Calculated properties

Q: What does DFT-r2SCAN give for Ti3Se5 [C2/c] (+1.2% uniaxial strain along [010])?
A: The volume is 21.0 Å³ per atom.

Q: What does DFT-PBEsol give for tetragonal MnFe8Pt3Pd4 [P4mm]?
A: The transverse speed of sound in a polycrystal is 2.852 km/s and the elastic Debye temperature is 401.3 K.

Task: estimate the DFT-r2SCAN result for rhombohedral Al6BP7 [R3m].
Answer: theoretical smallest direct gap 1.338 eV

Task: estimate the DFT-PBEsol result for monoclinic Ag2Te2S [C2/m] (uniaxially strained by -3% along [010]).
Answer: density of states within about 0.2 eV of the Fermi level 0.409 states/eV per atom, energy relative to the unstrained cell 1.109 meV/atom and uniaxial stress, positive in tension -0.601 GPa

Q: What does LAK give for cubic NbCo2Pt [Fm-3m]?
A: The theoretical band gap is 0.00 eV.

Q: What does DFT (LDA) give for trigonal CaB2F8 [P-3m1] ((0001) biaxial strain, ε = +1.6%)?
A: The electron effective mass is 1.00 electron masses.

Task: estimate the MS0 result for tetragonal Cs2ScI5 [P4/mmm] (remark: doubtful).
Answer: electron effective mass 2.63 electron masses

Q: What does DFT-r2SCAN give for hexagonal cesium nickel fluoride [P63/mmc] (ferromagnetic)?
A: The formation energy is -2.59 eV per atom.

Q: What does mTASK give for tetragonal Ga3BP4 [I-42m] (ordered, space group I-42m)?
A: The hole mass (harmonic mean over directions) is 0.263 m_e.

Task: estimate the vdW-DF-C09 result for TiMo5Ir2 [P-4m2] (+3% uniaxial strain along [100]).
Answer: density of states within about 0.2 eV of the Fermi level 1.063 states/eV per atom

Task: estimate the DFT-r2SCAN result for Cd3HgS4 [Pmm2].
Answer: volume 25.6 Å³ per atom

When unstrained FePd3 (Pm-3m) is measured, the saturation moment per atom is 1.09 μB (experimental moment per formula unit).
Task: estimate the DFT (LDA) result for L12 FePd3 [Pm-3m] (uniaxially strained by -0.8% along [110]).
Answer: magnetic moment 1.06 μB per atom

Task: estimate the PET-OMAD-S (machine-learned potential) result for tetragonal InCu2Sb [P4/mmm] (remark: without LO-TO splitting).
Answer: highest zone-center phonon 178 cm⁻¹

Task: estimate the DFT-r2SCAN result for SrAg3 [Pmmn].
Answer: formation energy -0.18 eV per atom

Q: What does DFT-PBEsol give for monoclinic PbSr4O5 [C2/m] (in the BaSr4O5 lattice) (remark: doubtful)?
A: The hole mass (harmonic mean over directions) is 3.639 m_e.

Q: What does r2SCAN+SOC give for orthorhombic Ti4Ir2Si3Ge [Imma] (remark: doubtful: it includes the strain energy of another functional's geometry)?
A: The energy relative to the Amm2 order is 3.842 meV/atom.

Q: What does DFT-PBEsol give for BeCdPb2As4 [I-4] (-1.2% uniaxial strain along [110])?
A: The volume is 25.9 Å³ per atom.

Q: What does DFT-HSE06 give for orthorhombic aluminum arsenate [C2221] (under biaxial strain of -3% in the (001) plane, other dimensions fixed)?
A: The theoretical smallest direct gap is 6.244 eV and the hole mass (harmonic mean over directions) is 2.680 m_e.

Task: estimate the MN15-L result for trigonal InBPSb [P3m1] (uniaxially strained by -2.4% along [1-100]) (remark: doubtful: the gap is so narrow that the bands may be crossed or inverted).
Answer: theoretical smallest direct gap 0.846 eV

Task: estimate the DFT-HSE06 result for monoclinic Ag2Al2S3Te [C2] (uniaxial strain ∥ [001]: +1.6%, transverse dimensions constant) (remark: doubtful).
Answer: hole mass (harmonic mean over directions) 1.230 m_e

Task: estimate the HSEsol result for NbCoSe2 [P-4m2] (+3.6% biaxial strain in the (001) plane, other dimensions held).
Answer: magnetic moment 0.17 μB per atom

Measurements on unstrained YVO4 (zircon, I41/amd) find a band gap of 3.8 eV (single crystal, optical absorption and reflectance).
Task: estimate the DFT-HSE06 result for scheelite-type yttrium orthovanadate [I41/a] (uniaxial strain ∥ [001]: -4.5%, transverse dimensions constant).
Answer: theoretical band gap 4.49 eV

Q: What does MACE-MPA-0 (machine-learned potential) give for monoclinic Mg4Zn3CdSe8 [C2] (uniaxially strained by +1.5% along [001])?
A: The volume is 26.3 Å³ per atom.

Q: What does DFT-HSE06 give for Lu3PBi2 [P-3m1] (on the lattice of Y3PBi2)?
A: The density of states within about 0.2 eV of the Fermi level is 0.135 states/eV per atom.